PBEsol predicts that Cd [I4/mmm] has a cell volume per atom of 21.4 Å3/atom. Experimentally, Cd (P63/mmc) has a volume of 21.59 Å³/atom (diffraction).

r2SCAN+D3(BJ) predicts that LiCuClBr (112̄0) [P3m1] (t_film = 15.5 Å) has an ionization potential of 5.11 eV.

r²SCAN predicts that the neutral Si vacancy (next to 3 Si and 1 Sn) in SnSi₃ [R3m] (supercell size: 28 atoms, chemical potential limit: Si-rich) has an E_f of 2.31 eV.

GLLB-SC predicts that a sheet of WMoS₃Se [Cm] (2-layer slab) has a conduction-band effective mass of 0.40 m_0.